Computed values

| crystal | space group | case | experimental value | method | result |
|---|---|---|---|---|---|
| In₂Ga₆TeSe₇ | P3m1, trigonal | - | - | PBE+D3(BJ) | unit-cell parameter a 3.873 Å; cell parameter along the c axis 32.40 Å; D_calc 5.239 g/cm3; nearest-neighbor distance averaged over all atoms 2.528 Å; minimum first-shell coordination distance d_min of In 2.621 Å; largest In–ligand distance in the first coordination shell 2.627 Å |
| TaNbN2 | P2/m | at 6 GPa | - | LDA | unit-cell parameter a 5.320 Å; b 3.066 Å; cell parameter along the c axis 7.503 Å; D_calc 12.29 g/cm3; nearest-neighbor distance averaged over all atoms 2.142 Å; minimum first-shell coordination distance d_min of Nb 2.169 Å |
| SnGeSi₂O₈ | P1, triclinic | under biaxial strain of +1.2% in the (001) plane | - | GGA-PBEsol | unit-cell parameter a 5.098 Å; b 5.101 Å; cell parameter along the c axis 7.286 Å; D_calc 3.291 g/cm3; nearest-neighbor distance averaged over all atoms 1.684 Å; minimum first-shell coordination distance d_min of O 1.619 Å |
| V₂Ni₁₂P₇ | P6̄, hexagonal | - | - | GGA-PBE | unit-cell parameter a 8.993 Å; cell parameter along the c axis 3.402 Å |
| ScNiO3 | P4mm | at 4.5 GPa | - | GGA-PBEsol | unit-cell parameter a 3.553 Å; cell parameter along the c axis 3.994 Å; D_calc 4.996 g/cm3; nearest-neighbor distance averaged over all atoms 1.891 Å; minimum first-shell coordination distance d_min of O 1.805 Å; largest O–ligand distance in the first coordination shell 1.895 Å |
| Ti₄VAl₂B₃ | R3̄m, rhombohedral | - | - | GGA-PBE | unit-cell parameter a 3.121 Å; cell parameter along the c axis 49.62 Å |
| Pb₃Se₂Te | P3̄m1, trigonal | - | - | GGA-PBEsol | unit-cell parameter a 4.390 Å; cell parameter along the c axis 10.76 Å; D_calc 8.386 g/cm3; nearest-neighbor distance averaged over all atoms 3.083 Å; minimum first-shell coordination distance d_min of Se 3.059 Å; largest Se–ligand distance in the first coordination shell 3.064 Å |
| GeSi7 | R3 | -1.5% biaxial strain in the (0001) plane | - | GGA-PBEsol | unit-cell parameter a 9.270 Å; cell parameter along the c axis 5.800 Å; D_calc 3.108 g/cm3; nearest-neighbor distance averaged over all atoms 2.348 Å; minimum first-shell coordination distance d_min of Si 2.337 Å; largest Si–ligand distance in the first coordination shell 2.402 Å |
| NbW₂CN₂ | C2, monoclinic | - | - | GGA-PBEsol | unit-cell parameter a 6.354 Å; b 5.019 Å; cell parameter along the c axis 4.063 Å; D_calc 13.43 g/cm3; nearest-neighbor distance averaged over all atoms 2.183 Å; angle β between the conventional lattice vectors a and c 107.3 deg |
| WMoS₃Te | P3m1, trigonal | - | - | PBE+D3(BJ) | unit-cell parameter a 3.228 Å; cell parameter along the c axis 12.51 Å; D_calc 7.410 g/cm3; nearest-neighbor distance averaged over all atoms 2.460 Å |
| Bi₂TiAlO₆ | P4/mmm, tetragonal | at p = 3 GPa | - | GGA-PBE | unit-cell parameter a 3.875 Å; cell parameter along the c axis 7.727 Å; D_calc 8.428 g/cm3; nearest-neighbor distance averaged over all atoms 2.065 Å; minimum first-shell coordination distance d_min of Bi 2.655 Å; largest Bi–ligand distance in the first coordination shell 2.819 Å |
| MgSn₅O₆ | P4mm, tetragonal | under biaxial strain of +1.5% in the (001) plane | - | rev-vdW-DF2 | unit-cell parameter a 3.923 Å; cell parameter along the c axis 14.16 Å; D_calc 5.439 g/cm3; nearest-neighbor distance averaged over all atoms 2.195 Å; minimum first-shell coordination distance d_min of O 2.000 Å; largest O–ligand distance in the first coordination shell 2.280 Å |
| NdCo₆Si₅Sb | P6̄m2, hexagonal | - | - | GGA-PBE | unit-cell parameter a 5.071 Å; cell parameter along the c axis 7.828 Å |
| aluminum tantalate (AlTaO₄) | Cmmm, orthorhombic | at p = 15 GPa | AlTaO4 (alumotantite, Pbcn) at ambient pressure: density = 7.47 g/cm³ | GGA-PBEsol | unit-cell parameter a 6.274 Å; b 6.339 Å; cell parameter along the c axis 2.948 Å; D_calc 7.704 g/cm3; nearest-neighbor distance averaged over all atoms 1.891 Å; ⟨dNN⟩ (Al site, 6-fold coordination) 1.890 Å |
| Tl₂Cr₄O₉ | P3̄c1, trigonal | - | - | PBE+U | unit-cell parameter a 5.341 Å; cell parameter along the c axis 14.29 Å |
| TiTaO₄ | Cmmm, orthorhombic | at p = 15 GPa | - | GGA-PBEsol | unit-cell parameter a 6.501 Å; b 6.615 Å; cell parameter along the c axis 2.926 Å; D_calc 7.728 g/cm3; nearest-neighbor distance averaged over all atoms 1.948 Å; ⟨dNN⟩ (Ti site, 6-fold coordination) 1.947 Å |
| erniggliite (Tl₂As₂SnS₆) | - | under biaxial strain of -2.4% in the (0001) plane | unstrained Tl2As2SnS6 (P-3): a = 6.706 Å (single crystal, 293 K, single-crystal X-ray diffraction); unstrained Tl2As2SnS6 (erniggliite, P-3): density = 5.24 g/cm³ (X-ray density) | r²SCAN | unit-cell parameter a 6.554 Å; cell parameter along the c axis 7.476 Å; D_calc 5.193 g/cm3; nearest-neighbor distance averaged over all atoms 2.432 Å; minimum first-shell coordination distance d_min of S 2.242 Å; largest S–ligand distance in the first coordination shell 2.242 Å |
| Ga₂AlAs₃ | P3m1, trigonal | under biaxial strain of -2.25% in the (0001) plane | - | GGA-PBEsol | unit-cell parameter a 3.919 Å; cell parameter along the c axis 19.84 Å; D_calc 4.922 g/cm3; nearest-neighbor distance averaged over all atoms 2.420 Å; minimum first-shell coordination distance d_min of Al 2.421 Å; largest Al–ligand distance in the first coordination shell 2.456 Å |
| Ta₄NbC₅ | I4/mmm, tetragonal | - | - | GGA-PBE | unit-cell parameter a 3.168 Å; cell parameter along the c axis 22.39 Å; D_calc 12.96 g/cm3; nearest-neighbor distance averaged over all atoms 2.232 Å |
| AlBiO₃ | R3̄, rhombohedral | under biaxial strain of -1.2% in the (0001) plane | unstrained AlBiO3 (perovskite, R3c): density = 8.201 g/cm³ (from unit-cell volume) | PBE+D3(BJ) | unit-cell parameter a 4.974 Å; cell parameter along the c axis 19.48 Å; D_calc 6.776 g/cm3; nearest-neighbor distance averaged over all atoms 1.937 Å; minimum first-shell coordination distance d_min of Bi 2.090 Å; largest Bi–ligand distance in the first coordination shell 2.090 Å |
| SiGe | P3m1, trigonal | - | - | LDA | unit-cell parameter a 3.876 Å; cell parameter along the c axis 19.21 Å; D_calc 4.014 g/cm3; nearest-neighbor distance averaged over all atoms 2.374 Å; minimum first-shell coordination distance d_min of Ge 2.376 Å; largest Ge–ligand distance in the first coordination shell 2.444 Å |
| HfTi₂Nb₃N₆ | C2/m, monoclinic | under uniaxial strain of +1% in the [001] direction | - | GGA-PBEsol | unit-cell parameter a 13.40 Å; b 3.049 Å; cell parameter along the c axis 6.240 Å; D_calc 8.535 g/cm3; nearest-neighbor distance averaged over all atoms 2.131 Å; minimum first-shell coordination distance d_min of Nb 2.144 Å |
| Hf₂S₂TeSe | P3m1, trigonal | under biaxial strain of -1.2% in the (0001) plane | - | PBE+D3(BJ) | unit-cell parameter a 3.646 Å; cell parameter along the c axis 48.98 Å; D_calc 7.394 g/cm3; nearest-neighbor distance averaged over all atoms 2.605 Å; minimum first-shell coordination distance d_min of Se 2.663 Å; largest Se–ligand distance in the first coordination shell 2.668 Å |
| anti-CdI2-type dititanium oxide | - | under biaxial strain of -4.5% in the (0001) plane | unstrained Ti2O (anti-CdI2 type, P-3m1): a = 2.96 Å (298 K); unstrained Ti2O (hexagonal, P-3m1): density = 5 g/cm³ (X-ray density) | GGA-PBE | unit-cell parameter a 2.845 Å; cell parameter along the c axis 4.960 Å; D_calc 5.335 g/cm3; nearest-neighbor distance averaged over all atoms 2.129 Å; minimum first-shell coordination distance d_min of O 2.129 Å; largest O–ligand distance in the first coordination shell 2.129 Å |
| Ta₃Ge₄Si₂ | C222, orthorhombic | under uniaxial strain of -1% in the [001] direction | - | r²SCAN | unit-cell parameter a 4.920 Å; b 8.521 Å; cell parameter along the c axis 6.613 Å; D_calc 10.66 g/cm3; nearest-neighbor distance averaged over all atoms 2.585 Å; minimum first-shell coordination distance d_min of Ta 2.604 Å |
| ZnSiN2 | P-6m2 | - | - | GGA-PBE | unit-cell parameter a 3.347 Å; cell parameter along the c axis 4.265 Å; D_calc 4.875 g/cm3; nearest-neighbor distance averaged over all atoms 1.932 Å |
| trigonal GST-147 | - | - | a = 4.21, c = 23.65 Å (hexagonal), density = 6.503 g/cm³ (trigonal, calculated from lattice parameters) | rev-vdW-DF2 | unit-cell parameter a 4.308 Å; cell parameter along the c axis 23.57 Å; D_calc 6.369 g/cm3; nearest-neighbor distance averaged over all atoms 3.033 Å |
| NbW₃S₅Se₃ | Pm, monoclinic | under biaxial strain of +1.5% in the (001) plane | - | PBE+D3(BJ) | unit-cell parameter a 5.684 Å; b 3.283 Å; cell parameter along the c axis 12.24 Å; D_calc 7.577 g/cm3; nearest-neighbor distance averaged over all atoms 2.457 Å; minimum first-shell coordination distance d_min of Nb 2.447 Å |
| SnGeSeTe | - | sheet, uniaxial ε = +1.6% along the shortest lattice translation | - | rev-vdW-DF2 | unit-cell parameter a 4.281 Å; b 4.502 Å; nearest-neighbor distance averaged over all atoms 2.730 Å; vertical distance between the top and bottom atoms 8.670 Å; minimum first-shell coordination distance d_min of Sn 2.726 Å; largest Sn–ligand distance in the first coordination shell 3.216 Å |
| YSc₂InN₄ | Pmm2, orthorhombic | - | - | GGA-PBE | unit-cell parameter a 3.297 Å; b 4.666 Å; cell parameter along the c axis 6.581 Å; D_calc 5.736 g/cm3; nearest-neighbor distance averaged over all atoms 2.278 Å; minimum first-shell coordination distance d_min of In 2.334 Å |
| KScO₂ | R3̄m, rhombohedral | under biaxial strain of +0.8% in the (0001) plane | unstrained KScO2 (α-NaFeO2 type, R-3m): a = 3.22, c = 18.3 Å (powder), density = 3.46 g/cm³ (powder) | GGA-PBE | unit-cell parameter a 3.274 Å; cell parameter along the c axis 18.42 Å; D_calc 3.380 g/cm3; nearest-neighbor distance averaged over all atoms 2.320 Å; minimum first-shell coordination distance d_min of K 2.740 Å; largest K–ligand distance in the first coordination shell 2.740 Å |
| InFe₃O₆ | R3, rhombohedral | - | - | GGA-PBEsol | unit-cell parameter a 5.118 Å; cell parameter along the c axis 13.80 Å; D_calc 6.019 g/cm3; nearest-neighbor distance averaged over all atoms 1.938 Å |